GdHBr (space group No. 166)
functional: r2SCAN+rVV10
maximum local magnetic moment: 6.90 μ_B
Js: 0.00 T
absolute spin polarisation at the Fermi level: 0.0 %
ferromagnetic stabilization energy relative to the lowest competing magnetic order: -29 meV per magnetic atom

MnZnGa (space group No. 129)
functional: r²SCAN
maximum local magnetic moment: 3.48 μ_B
Js: 0.00 T
absolute spin polarisation at the Fermi level: 0.0 %
ferromagnetic stabilization energy relative to the lowest competing magnetic order: -26.5 meV per magnetic atom

C15 ZrFe2 (space group Fd-3m)
functional: GGA-PBE
maximum local magnetic moment: 1.89 μ_B
Js: 0.82 T
absolute spin polarisation at the Fermi level: 10 %
ferromagnetic stabilization energy relative to the lowest competing magnetic order: 75 meV per magnetic atom
measured: ordered moment = 1.56 μB (MgCu2 type, for Fe), saturation moment per atom = 1.047 μB (4.2 K, saturation magnetization)

LuFe4Si2 (space group No. 65)
functional: r²SCAN
maximum local magnetic moment: 2.45 μ_B
Js: 1.05 T
absolute spin polarisation at the Fermi level: 44 %
ferromagnetic stabilization energy relative to the lowest competing magnetic order: 9 meV per magnetic atom

CsCaCu3F12 (space group R-3m)
functional: r²SCAN
maximum local magnetic moment: 1.18 μ_B
Js: 0.00 T
ferromagnetic stabilization energy relative to the lowest competing magnetic order: -106 meV per magnetic atom

La4Fe3RuO12 (space group P-1)
functional: r2SCAN+U
maximum local magnetic moment: 3.93 μ_B
Js: 0.19 T
ferromagnetic stabilization energy relative to the lowest competing magnetic order: -107 meV per magnetic atom

CrVO3 (space group No. 148)
functional: GGA-PBE
maximum local magnetic moment: 2.22 μ_B
Js: 0.00 T
absolute spin polarisation at the Fermi level: 0.0 %
ferromagnetic stabilization energy relative to the lowest competing magnetic order: -99 meV per magnetic atom

Mg3Co5Ni4B6 (space group P2)
functional: r²SCAN
maximum local magnetic moment: 1.48 μ_B
Js: 0.00 T
absolute spin polarisation at the Fermi level: 0.0 %
ferromagnetic stabilization energy relative to the lowest competing magnetic order: -8 meV per magnetic atom

Li3CuMn4O12 (space group No. 44)
functional: r²SCAN
maximum local magnetic moment: 2.17 μ_B
Js: 0.51 T
absolute spin polarisation at the Fermi level: 100 %

MgNiMn2F8 (space group No. 71)
functional: GGA-PBE
maximum local magnetic moment: 4.15 μ_B
Js: 0.62 T
ferromagnetic stabilization energy relative to the lowest competing magnetic order: -66 meV per magnetic atom

Ti4Fe3Rh (space group No. 229)
functional: r²SCAN
maximum local magnetic moment: 1.64 μ_B
Js: 0.12 T
absolute spin polarisation at the Fermi level: 20 %

CeNi5Ga3 (space group No. 63)
functional: r²SCAN
maximum local magnetic moment: 0.96 μ_B
absolute spin polarisation at the Fermi level: 0.0 %

Lu4Ni3O9 (space group No. 2)
functional: r²SCAN
remark: the magnetic order is undecided
maximum local magnetic moment: 1.61 μ_B
Js: 0.13 T
ferromagnetic stabilization energy relative to the lowest competing magnetic order: -60 meV per magnetic atom

NiVO4 (space group No. 15)
functional: r²SCAN
maximum local magnetic moment: 0.89 μ_B
Js: 0.00 T
ferromagnetic stabilization energy relative to the lowest competing magnetic order: -2 meV per magnetic atom

PbCu2F6 (space group No. 5)
functional: r²SCAN
maximum local magnetic moment: 0.74 μ_B
Js: 0.00 T
ferromagnetic stabilization energy relative to the lowest competing magnetic order: -44 meV per magnetic atom

MnB2O4 (space group P21)
functional: r2SCAN+U
maximum local magnetic moment: 4.21 μ_B
Js: 0.00 T
ferromagnetic stabilization energy relative to the lowest competing magnetic order: -7 meV per magnetic atom